{"compound": "Ca2RhGa", "space_group": "R3m", "method": "r2SCAN+rVV10", "⟨V_Bader⟩(Ca) [Å3]": 25.4, "⟨V_Bader⟩(Rh) [Å3]": 37.6, "⟨V_Bader⟩(Ga) [Å3]": 23.9}
{"compound": "La3TaN4", "space_group": "Pmn2_1", "method": "r2SCAN", "mean net atomic charge of La from Bader analysis [e]": 1.56, "mean net atomic charge of Ta from Bader analysis [e]": 2.35, "mean net atomic charge of N from Bader analysis [e]": -1.76}
{"compound": "Hf2OsH2", "space_group": "I4/mmm", "method": "r2SCAN", "imaginary part of the dielectric constant due to interband transitions at 3 eV": 14, "imaginary part of the dielectric constant due to interband transitions at 5 eV": 14}
{"compound": "TaMnGa", "space_group": "Imma", "method": "r2SCAN", "unsigned quadrupole coupling constant (QCC) of Mn [MHz]": 15.4, "highest nuclear quadrupole resonance frequency of manganese [MHz]": 4.54, "Vzz(Ga) [×10²¹ V/m²]": 5.02, "Ga-site field-gradient asymmetry parameter": 0.79, "unsigned quadrupole coupling constant (QCC) of Ga [MHz]": 20.8, "highest nuclear quadrupole resonance frequency of gallium [MHz]": 11.4}
{"compound": "Na9U3Si4O20F2", "space_group": "P2/m", "method": "r2SCAN+U", "n(U 6d) per atom summed over filled states": 1.7, "occupied U 6d band center relative to the valence band maximum [eV]": -5.10, "n(U 5f) per atom summed over filled states": 2.5, "occupied U 5f band center relative to the valence band maximum [eV]": -3.23, "n(Si 3p) per atom summed over filled states": 0.9, "occupied Si 3p band center relative to the valence band maximum [eV]": -5.81}
{"compound": "Cu3Zn4", "space_group": "P6_3/m", "method": "r2SCAN", "ρλ along the worst axis [×10⁻¹⁶ Ω m²]": 9.34}
{"compound": "Zr8C2N3", "space_group": "C2/m", "method": "r2SCAN", "average interband ε₂ between 800 and 2500 nm": 29}
{"compound": "TiTaCrIr", "space_group": "F-43m", "method": "r2SCAN", "bare intraband plasma frequency ħω_p [eV]": 3.01, "energy of the lowest plasmon mode [eV]": 14.95, "solar energy absorption of an opaque layer [%]": 39, "visible light transmittance of a 10 nm film [%]": 11, "average interband ε₂ between 800 and 2500 nm": 37}
{"compound": "CaAuIn6", "space_group": "P4/mmm", "method": "r2SCAN", "imaginary part of the dielectric constant due to interband transitions at 3 eV": 12, "imaginary part of the dielectric constant due to interband transitions at 5 eV": 2.8}
{"compound": "ScPd5Cu2", "space_group": "Pbam", "method": "r2SCAN", "bare intraband plasma frequency ħω_p [eV]": 4.11, "unscreened plasma energy (minimum over polarisation directions) [eV]": 3.30, "localized surface plasmon resonance quality factor −ε1/ε2 at 633 nm": 0.30, "solar energy absorption of an opaque layer [%]": 37, "visible light transmittance of a 10 nm film [%]": 23, "width of the photon-energy range with hyperbolic dispersion [eV]": 0.00}
{"compound": "RbSb2(PO4)(SO4)2", "space_group": "P-1", "method": "r2SCAN", "calculated energy band gap [eV]": 4.72}
{"compound": "NbVIrPt", "space_group": "Pmmm", "method": "r2SCAN + spin-orbit coupling", "MAE/V [MJ/m³]": 1.11, "magnetic anisotropy energy (MAE) [meV per magnetic atom]": 0.42}
{"compound": "Tl2NpO4", "space_group": "I4/mmm", "method": "r2SCAN", "energy separation to the next valence band of the same spin [eV]": 0.08}
{"compound": "GaPO4", "space_group": "I-4", "method": "r2SCAN shifted to the HSE06 gap", "refractive index extrapolated to infinite wavelength": 1.52, "optical dielectric constant": 2.32, "refractive index at 589 nm": 1.53, "Δn(λ → ∞)": 0.011, "589 nm birefringence": 0.011, "Abbe number (νd)": 74, "observed": "GaPO4 (P3121): electronic permittivity 2.57 (optical); GaPO4 (quartz type, P3121): refractive index 1.603 (at 589 nm)"}
{"compound": "Ca2Ir", "space_group": "I4/mcm", "method": "r2SCAN", "average interband ε₂ between 800 and 2500 nm": 18}
{"compound": "BaZn2InSn", "space_group": "P4/nmm", "method": "r2SCAN", "density of states at the Fermi level with spin-orbit coupling [per eV per atom]": 0.34}
{"compound": "Pt3Ag7", "space_group": "C2/m", "method": "r2SCAN", "ρλ along the worst axis [×10⁻¹⁶ Ω m²]": 14.8}
{"compound": "YbIrF7", "space_group": "P2_1", "method": "HSE06", "calculated minimum direct band gap [eV]": 2.17}
{"compound": "Cs2CuCrSe4", "space_group": "Fddd", "method": "r2SCAN+rVV10", "ρλ along the worst axis [×10⁻¹⁶ Ω m²]": 269, "charge-current spin polarization Pj [%]": 100}
{"compound": "Rb3Ac2BiS6", "space_group": "C2/m", "method": "r2SCAN+rVV10 shifted to the HSE06 gap", "refractive index extrapolated to infinite wavelength": 2.25, "optical dielectric constant": 5.07, "refractive index at 589 nm": 2.38, "Δn(λ → ∞)": 0.122, "589 nm birefringence": 0.155, "Abbe number (νd)": 13}
{"compound": "La2AuGe3", "space_group": "Fmmm", "method": "r2SCAN", "imaginary part of the dielectric constant due to interband transitions at 0.5 eV": 53, "imaginary part of the dielectric constant due to interband transitions at 0.75 eV": 25, "imaginary part of the dielectric constant due to interband transitions at 1 eV": 27, "imaginary part of the dielectric constant due to interband transitions at 1.25 eV": 25, "imaginary part of the dielectric constant due to interband transitions at 1.5 eV": 25, "imaginary part of the dielectric constant due to interband transitions at 2 eV": 18}
{"compound": "Y5SnGe2", "space_group": "I4/mcm", "method": "r2SCAN", "⟨V_Bader⟩(Y) [Å3]": 19.2, "⟨V_Bader⟩(Sn) [Å3]": 46.3, "⟨V_Bader⟩(Ge) [Å3]": 33.2}
{"compound": "Ta4CoAl", "space_group": "P4/mcc", "method": "r2SCAN", "C11 [GPa]": 327, "C12 [GPa]": 161, "C13 [GPa]": 113, "C33 [GPa]": 394, "C44 [GPa]": 105, "C66 [GPa]": 110}
{"compound": "La3Ni4Sn2", "space_group": "C2/m", "method": "r2SCAN", "Vzz(Sn) [×10²¹ V/m²]": -0.82, "Sn-site field-gradient asymmetry parameter": 0.61}